Simulation summary

Sb₂Al₃P₅ (I-4m2), 3 GPa; GAM; density of states within about 0.2 eV of the Fermi level: 0.154 states/eV per atom
SrZn2GaGe (I4mm); HSE06; volume: 20.5 Å³/atom
TaHfC₂ (R-3m); r²SCAN-L; density of states within about 0.2 eV of the Fermi level: 0.281 states/eV per atom; mean Fermi velocity: 7.396 10⁵ m/s
TiCrSiC₃ (P3m1); HSE06; elastic constant C44: 5.51 GPa; largest spin moment on one atom: 2.112 μB; Poisson's ratio (Hill average): 0.399
SnCu₄ (I4/m); HSE06; volume: 13.9 Å³/atom
Zn₄MoZr (F-43m); r2SCAN; volume: 14.9 Å³/atom
TaTiPd2 (P4mm); LDA; density of states within about 0.2 eV of the Fermi level: 0.483 states/eV per atom; mean Fermi velocity: 4.063 10⁵ m/s
Ir₂CaO₆ (P-31m); PBEsol+SOC (remark: doubtful); magnetic moment: 0.00 μB/atom
CoNi (R-3m); HSE06; magnetic moment: 1.50 μB/atom [experiment: CoNi (alloy, Fm-3m): saturation moment per atom = 1.235 μB (magnetic induction)]
InGa3SbAs3 (Pm); TASK; electron effective mass: 0.05 m_e
ThCaRb₂O₄ (P2/m), under biaxial strain of +1.2% in the (010) plane; HISS; theoretical smallest direct gap: 5.372 eV
BaB₂PbO₆ (R-3), under biaxial strain of +2% in the (10-10) plane; HSE06; theoretical smallest direct gap: 3.945 eV